Simulation summary

## Fe2Co2PtNi3 in P4mm, tetragonal
MACE-MPA-0 (machine-learned potential) results
elastic tensor component C44: 125.5 GPa

## Al4NP2As in R3m
PET-MAD-S 1.6 (machine-learned potential) results
elastic tensor component C44: 46.85 GPa

## 2H-indium monoarsenide
GFN1-xTB (tight binding) results
elastic tensor component C44: 11.43 GPa
polycrystalline Poisson's ratio ν (Hill average): 0.372
Vickers hardness predicted by an empirical model: 2.233 GPa
vL (polycrystal): 3.601 km/s
polycrystalline transverse sound velocity: 1.624 km/s
Debye characteristic temperature from elastic data: 179.4 K
experiment: InAs (F-43m): Poisson's ratio = 0.282 (isotropic average of measured elastic constants), longitudinal speed of sound = 4.28 km/s, transverse speed of sound = 2.35 km/s; InAs (sphalerite, F-43m): Vickers hardness = 3.3 GPa, Debye temperature = 249 K (0 K)

## Cs2Cd3N2Se in P6/mmm, hexagonal
MACE-MPA-0 (machine-learned potential) results
elastic tensor component C44: 1.94 GPa

## hexagonal-diamond germanium
PET-MAD-S 1.6 (machine-learned potential) results
elastic tensor component C44: 30.93 GPa
polycrystalline Poisson's ratio ν (Hill average): 0.237
Vickers hardness predicted by an empirical model: 5.737 GPa
vL (polycrystal): 4.589 km/s
polycrystalline transverse sound velocity: 2.694 km/s
Debye characteristic temperature from elastic data: 312.5 K
experiment: Ge (Fd-3m): Poisson's ratio = 0.278 (close to -s12/s11, cube-axis value), Knoop hardness = 7.65 GPa, transverse speed of sound = 3.18 km/s (298 K, quasi-isotropic); Ge (cubic, Fd-3m): longitudinal speed of sound = 5.295 km/s (0 K); Ge (diamond, Fd-3m): Debye temperature = 370 K

## ordered In0.5Ga0.5Sb in P3m1, trigonal
PET-OMAD-S (machine-learned potential) results
elastic tensor component C44: 18.65 GPa
polycrystalline Poisson's ratio ν (Hill average): 0.291
Vickers hardness predicted by an empirical model: 3.196 GPa
vL (polycrystal): 3.573 km/s
polycrystalline transverse sound velocity: 1.938 km/s
Debye characteristic temperature from elastic data: 203.8 K

## tetragonal thallium monoselenide
PET-OMat-S (machine-learned potential) results
elastic tensor component C44: 4.89 GPa
polycrystalline Poisson's ratio ν (Hill average): 0.330
vL (polycrystal): 1.978 km/s
polycrystalline transverse sound velocity: 0.996 km/s
Debye characteristic temperature from elastic data: 106.5 K
experiment: Debye temperature = 180 K (tetragonal)

## PbGe3 in P-4m2, tetragonal
SevenNet-l3i5 (machine-learned potential) results
elastic tensor component C44: 14.92 GPa
polycrystalline Poisson's ratio ν (Hill average): 0.374
vL (polycrystal): 3.310 km/s
polycrystalline transverse sound velocity: 1.485 km/s
Debye characteristic temperature from elastic data: 163.6 K

## ordered Ge0.75Si0.25S2 in R-3m, rhombohedral
PET-OMAD-S (machine-learned potential) results
elastic tensor component C44: 39.63 GPa
polycrystalline Poisson's ratio ν (Hill average): 0.213
vL (polycrystal): 5.585 km/s
polycrystalline transverse sound velocity: 3.374 km/s
Debye characteristic temperature from elastic data: 421.4 K

## copper in Fm-3m, cubic
DFT (PBEsol) results
elastic tensor component C44: 93.74 GPa
polycrystalline Poisson's ratio ν (Hill average): 0.340
vL (polycrystal): 5.158 km/s
polycrystalline transverse sound velocity: 2.538 km/s
Debye characteristic temperature from elastic data: 377.8 K
experiment: C44 = 75 GPa (from elastic measurements), Poisson's ratio = 0.343 (rolled), longitudinal speed of sound = 5010 m/s, or 5.01 km/s (298 K, rolled), transverse speed of sound = 2325 m/s (293 K), Debye temperature = 315 K (3-layer polytype, calorimetric, fitted where Cm = half of 3R)

## tetragonal rutile tin(IV) oxide
MACE-MPA-0 (machine-learned potential) results
elastic tensor component C44: 86.02 GPa
polycrystalline Poisson's ratio ν (Hill average): 0.290
vL (polycrystal): 6.559 km/s
polycrystalline transverse sound velocity: 3.564 km/s
Debye characteristic temperature from elastic data: 509.6 K
experiment: C44 = 103 GPa (single crystal, ultrasonic pulse superposition), Poisson's ratio = 0.29 (298 K), longitudinal speed of sound = 7.062 km/s (rutile, 298 K, Hill average from single-crystal constants, ultrasonic pulse), transverse speed of sound = 3.818 km/s (rutile, 298 K, Hill average from single-crystal constants, ultrasonic pulse), Debye temperature = 563 K (rutile)

## NiCu2Al2 in R3m, rhombohedral
SevenNet-l3i5 (machine-learned potential) results
elastic tensor component C44: 42.44 GPa
polycrystalline Poisson's ratio ν (Hill average): 0.360
vL (polycrystal): 5.841 km/s
polycrystalline transverse sound velocity: 2.730 km/s
Debye characteristic temperature from elastic data: 391.4 K

## CdHg2SeTe2 in P3m1, trigonal
DFT (r2SCAN) results
elastic tensor component C44: 11.85 GPa
polycrystalline Poisson's ratio ν (Hill average): 0.357
vL (polycrystal): 2.944 km/s
polycrystalline transverse sound velocity: 1.386 km/s
Debye characteristic temperature from elastic data: 144.4 K

## NaSbSe2 in R-3m, rhombohedral
SevenNet-l3i5+D3(BJ) (machine-learned potential) results
elastic tensor component C44: 22.75 GPa
polycrystalline Poisson's ratio ν (Hill average): 0.290
vL (polycrystal): 3.668 km/s
polycrystalline transverse sound velocity: 1.994 km/s
Debye characteristic temperature from elastic data: 226.8 K

## Sn4C3Ge in P-4m2
PET-OMAD-S (machine-learned potential) results
elastic tensor component C44: 63.27 GPa
polycrystalline Poisson's ratio ν (Hill average): 0.290
Vickers hardness predicted by an empirical model: 7.314 GPa
vL (polycrystal): 5.012 km/s
polycrystalline transverse sound velocity: 2.724 km/s
Debye characteristic temperature from elastic data: 341.8 K